crystal & space group & system & functional & result & expt. \\
\hline
L12 ScPt3 & Pm-3m & on the r2SCAN structure & RPA & cohesive energy 6.26 eV per atom & - \\
K2Ca(CO3)2 & R-3m & - & RPBE & lattice constant a 5.523 Å; lattice constant c 19.509 Å & a = 5.382, c = 18.156 Å (bütschliite) \\
Mg₃Sb₂ (trimagnesium diantimonide) & P3̄m1, #164 & - & DFT (r2SCAN) & cohesive energy 2.53 eV per atom & - \\
diamond cubic elemental tin & - & - & revPBE & bulk modulus 33 GPa & bulk modulus = 43 GPa (diamond cubic (alpha)) \\
GaSm₄SbS₉ & Aea2, #41 & - & PBE0 & lattice constant a 13.662 Å; lattice constant b 14.057 Å; lattice constant c 14.334 Å & a = 13.64, b = 13.983, c = 14.166 Å (293 K, diffraction, on the paper's own axes) \\
Sr(OH)₂ (strontium dihydroxide) & Pnma, #62 & - & vdW-DF2 & lattice constant a 10.138 Å; lattice constant b 3.999 Å; lattice constant c 6.220 Å & - \\
NbPt3 & P21/m & - & r2SCANh & lattice constant a 4.879 Å; lattice constant b 5.554 Å; lattice constant c 9.320 Å; cell angle β 100.71 degrees & b = 5.537 Å (on the paper's own axes) \\
zircon-type cerium(III) vanadate & - & - & RPBE & lattice constant a 7.503 Å; lattice constant c 6.514 Å & a = 7.402, c = 6.498 Å (zircon, 300 K, neutron powder diffraction) \\
Co₂B (dicobalt boride) & I4/mcm, #140 & - & r2SCAN+D4 & volume 8.5 Å³ per atom & volume = 8.85 Å³/atom (diffraction) \\
A15 Nb3Sn & Pm-3n & - & optB88-vdW & magnetic moment 0.00 μB per atom & - \\
NaInTe₂O₆ & Pbca, #61 & - & r2SCAN, corrected for spin-orbit coupling & formation energy -1.45 eV per atom & - \\
SnTl₂S₃ & C2/m, #12 & - & optB88-vdW & volume 28.0 Å³ per atom & volume = 27.15 Å³/atom (diffraction) \\
Hf2Au & I4/mmm & - & DFT (PBE) & formation energy -0.44 eV per atom & - \\
Cu3Au-type Cu₃Pt & - & - & OFR2 & volume 12.3 Å³ per atom & - \\
rock-salt baria & Fm3̄m, #225 & - & MS2 & elastic constant C33 128 GPa; elastic constant C44 35.2 GPa; elastic constant C66 35.2 GPa & C44 = 34 GPa (single crystal, single-crystal ultrasonics) \\
Gd2CuO4 & I4/mmm & - & B3LYP & computed band gap 2.30 eV & band gap = 1.41 eV (powder, diffuse reflectance) \\
Ba₂B₆O₁₃H₄ & P2₁, #4 & - & DFT (PBEsol) & computed least direct gap 5.45 eV & - \\
Ca2N & R-3m & - & r2SCAN+D4 & volume 23.8 Å³ per atom & volume = 24.02 Å³/atom (298 K, diffraction) \\
HgF & I4/mmm & - & DFT (LDA) & formation energy -1.30 eV per atom & formation enthalpy = -485 kJ/mol for Hg2F2 (298 K) \\
FeOCl (iron(III) oxychloride) & Pmmn, #59 & - & r2SCAN+rVV10 & volume 16.1 Å³ per atom & volume = 16.47 Å³/atom (diffraction) \\
ferroelectric lithium metatantalate & R3c, #161 & on the r2SCAN structure & G₀W₀@HSE06 & computed least direct gap 6.30 eV & smallest direct gap = 4.9 eV (298 K) \\
alpha-silver orthovanadate & - & on the r2SCAN structure & r2SCANh & computed least direct gap 2.24 eV & - \\
Al₄BaSe₇ & Pc, #7 & - & LAK & lattice constant a 7.757 Å; lattice constant b 6.641 Å; lattice constant c 14.988 Å; cell angle β 120.94 degrees & - \\
AlSb & F-43m & - & r2SCAN+D3 & elastic constant C33 88.0 GPa; elastic constant C44 41.9 GPa; elastic constant C66 41.9 GPa & C44 = 41.55 GPa (sphalerite, 300 K, ultrasonic wave propagation) \\
columbite calcium metaniobate & - & - & optB86b-vdW & lattice constant a 14.998 Å; lattice constant b 5.770 Å; lattice constant c 5.224 Å & a = 14.986, b = 5.748, c = 5.225 Å (powder, X-ray diffraction, on the paper's own axes) \\
Ba2BiFeS5 & Pnma & - & PBE+D3 & longitudinal speed of sound 3.46 km/s; transverse speed of sound 1.97 km/s; Debye temperature 217 K & - \\
wurtz-stannite GaCd₂AgS₄ & - & on the r2SCAN structure & G₀W₀@r2SCAN, plus r2SCAN's shift by spin-orbit coupling & computed least direct gap 2.40 eV & band gap = 2.28 eV (single crystal, 297 K, optical absorption edge) \\
Ru₂USi₂ & I4/mmm, #139 & - & optB86b-vdW & spin moment of U 1.77 μB & ordered moment = 0.03 μB (CeCu2Si2 type, for U) \\
Fe₂As (diiron arsenide) & P4/nmm, #129 & - & B3LYP & lattice constant a 3.963 Å; lattice constant c 5.808 Å & a = 3.627, c = 5.973 Å (Cu2Sb type) \\
Pd₂EuSi₂ & I4/mmm, #139 & - & DFT (LDA) & volume 16.8 Å³ per atom & - \\
naquite (iron monosilicide) & - & - & hybrid DFT (HSE06) & isotropic shear modulus 122 GPa; isotropic Young's modulus 288 GPa; isotropic Poisson's ratio 0.180; elastic constant C11 295 GPa; elastic constant C12 77.4 GPa; elastic constant C13 77.4 GPa & shear modulus = 116.5 GPa (ultrasonic interferometry with synchrotron X-rays), Young's modulus = 310 GPa, C11 = 316.7 GPa (single crystal, 300 K), C12 = 112.9 GPa (single crystal, 292.8 K, ultrasonic pulse-echo) \\
LaFe4Sb12 & Im-3 & - & DFT (PBE) & magnetic moment 0.06 μB per atom & - \\